First-principles data

Co8AgNiPt2 [P2/m, #10], +2% uniaxial strain along [010]
functional: PBEsol
average volume per atom: 11.9 Å³ per atom

ordered Sn2PbS1.5Te1.5 [P3m1, #156]
functional: PBEsol
average volume per atom: 27.8 Å³ per atom

PdTiGe [Pnma, #62], +1% uniaxial strain along [001]
functional: PBEsol
average volume per atom: 15.2 Å³ per atom
expt.: unstrained PdTiGe (P-62m): volume = 15.52 Å³/atom (293 K, diffraction)

Pt5NiZn4 [P4/mmm]
functional: PBEsol
average volume per atom: 13.8 Å³ per atom

ZrMgSe2 [P63/mmc, #194]
functional: LDA
average volume per atom: 19.2 Å³ per atom

Ti3Mo2Cu [P-3m1]
functional: MACE-MPA-0 (machine-learned potential)
average volume per atom: 15.3 Å³ per atom

fluorite-type SnO2
functional: LDA+U
average volume per atom: 10.6 Å³ per atom
expt.: SnO2 (P42/mnm): volume = 11.91 Å³/atom (diffraction)

CdPb3Se4 [P4/mmm, #123], -3% uniaxial strain along [110]
functional: PBEsol
average volume per atom: 26.4 Å³ per atom

ordered Ta0.5Nb0.5N [Imm2, #44], +0.8% biaxial strain in the (001) plane
functional: PET-MAD-S 1.6 (machine-learned potential)
average volume per atom: 10.9 Å³ per atom

La8P4Se2S [C2/m, #12]
functional: r2SCAN
average volume per atom: 29.3 Å³ per atom

AlFeSi2 [Cmcm, #63], +3% uniaxial strain along [001]
functional: r2SCAN
average volume per atom: 13.0 Å³ per atom

C14H4S12 [P21, #4]
functional: HSE06+D3
average volume per atom: 16.8 Å³ per atom
expt.: volume = 16.21 Å³/atom (210 K, diffraction)

CH4N2O [Pnma, #62]
functional: LDA
average volume per atom: 7.4 Å³ per atom

InCo2Mn [Fm-3m, #225]
functional: rSCAN
average volume per atom: 13.4 Å³ per atom

Sc4SiSe2S [Cmmm, #65]
functional: r2SCAN
average volume per atom: 19.8 Å³ per atom

ZnNi2IrSc4 [R-3m, #166], -1% uniaxial strain along [1-100]
functional: r2SCAN
average volume per atom: 16.6 Å³ per atom

Zn3Mg3Se5Te [P3m1, #156]
functional: PET-OMat-S+D3(BJ) (machine-learned potential)
average volume per atom: 25.2 Å³ per atom

Al4NiCoRh2 [P4/mmm, #123]
functional: MACE-MPA-0 (machine-learned potential)
average volume per atom: 12.7 Å³ per atom

Ni2Np [R-3m, #166]
functional: r2SCAN
average volume per atom: 14.6 Å³ per atom
expt.: Ni2Np (Fd-3m): volume = 14.90 Å³/atom (diffraction)

Cu2V3Ta [P1, #1]
functional: r2SCAN
average volume per atom: 13.6 Å³ per atom

SnBi2O5 [Cmc21, #36]
functional: r2SCAN
average volume per atom: 15.9 Å³ per atom

CaPt2AlSn [P4/nmm], +1% uniaxial strain along [110]
functional: PBEsol
average volume per atom: 20.0 Å³ per atom

ZrSnBr6 [C2/m, #12]
functional: r²SCAN+D3(BJ)
average volume per atom: 33.0 Å³ per atom

Pd6ScGe2 [P-62m, #189]
functional: r²SCAN+rVV10
average volume per atom: 15.2 Å³ per atom

NbZrHfSb [I4/mmm, #139]
functional: r²SCAN+D3(BJ)-ATM
average volume per atom: 20.6 Å³ per atom

CdPb4Te5 [C2/m, #12]
functional: PBEsol
average volume per atom: 32.1 Å³ per atom

Ir2Rh4Al3Ga3 [Pmmm]
functional: HSE06
average volume per atom: 13.4 Å³ per atom

CdZn4Sc6Si [Cmmm, #65]
functional: PBEsol
average volume per atom: 18.3 Å³ per atom

NaB6C [Amm2, #38], +1% biaxial strain in the (001) plane
functional: r2SCAN
average volume per atom: 8.2 Å³ per atom

wurtzite CdS, +1% uniaxial strain along [1-100]
functional: mBEEF
average volume per atom: 25.9 Å³ per atom
expt.: unstrained CdS (P63mc): volume = 25.12 Å³/atom (diffraction)

VMoFe2As4 [Pm]
functional: PBEsol
average volume per atom: 14.5 Å³ per atom

WSSe [P3m1, #156]
functional: GFN1-xTB (tight binding)
remark: doubtful: it relaxed to a cell whose proportions differ from the given one's by over 8%
average volume per atom: 17.7 Å³ per atom